When TaTl2NaSe4 (I-42m, no. 121) is calculated with r²SCAN, the volume is 29.8 Å³ per atom.
We ran TM on FeV3Ti2 (R-3m, no. 166) and found that its volume is 14.0 Å³ per atom.
We ran SevenNet-l3i5+D3(BJ) (machine-learned potential) on GaCdSbS (R3m, no. 160) (under biaxial strain of -1.5% in the (11-20) plane) and found that its volume is 26.4 Å³ per atom.
We ran GGA-PBEsol on Co2IrZr3 (P-3m1, no. 164) and found that its volume is 16.3 Å³ per atom.
We ran GGA-PBEsol on AgCo7Ta4 (R-3m, no. 166) (-1% uniaxial deformation along [1-100]) and found that its volume is 12.8 Å³ per atom.
In experiments on AuCsS2O8 (P21/c), the volume is 16.11 Å³/atom (diffraction). When AuCsS2O8 (P-1, no. 2) is calculated with HSE, the volume is 16.8 Å³ per atom.
In the lab, HgSe (F-43m) at ambient pressure shows a volume of 28.07 Å³/atom (diffraction). We ran r²SCAN on rock salt mercury selenide (at a pressure of 6 GPa) and found that its volume is 22.1 Å³ per atom.
When Ga4CuIr3La2 (P-4m2, no. 115) is calculated with GGA-PBEsol, the volume is 18.4 Å³ per atom.
We ran rev-vdW-DF2 on Co3Si (Pm-3m, no. 221) and found that its volume is 10.3 Å³ per atom.
We ran GGA-PBEsol on Sn3CGe2 (P-4m2, no. 115) and found that its volume is 23.8 Å³ per atom.
When GaAl3Hg2Te8 (C2, no. 5) is calculated with GGA-PBEsol, the volume is 31.6 Å³ per atom.
We ran GGA-PBEsol on ReRb2CsO4 (I-4, no. 82) (-3.6% uniaxial deformation along [110]) and found that its volume is 21.7 Å³ per atom.
When HgCdTl4Si2Te8 (P-42m, no. 111) is calculated with r²SCAN, the volume is 32.7 Å³ per atom.
When Al5Ti4Ir (P4/mmm, no. 123) is calculated with HISS, the volume is 15.5 Å³ per atom.
Experimentally, unstrained Pt3Ag (Pm-3m) has a volume of 14.83 Å³/atom (diffraction). We ran GGA-PBEsol on L12 Pt3Ag (Pm-3m) (+0.75% uniaxial strain along [111]) and found that its volume is 15.3 Å³ per atom.
We ran PET-OMAD-S (machine-learned potential) on Ta2NbW2V4 (C2/m) and found that its volume is 15.2 Å³ per atom.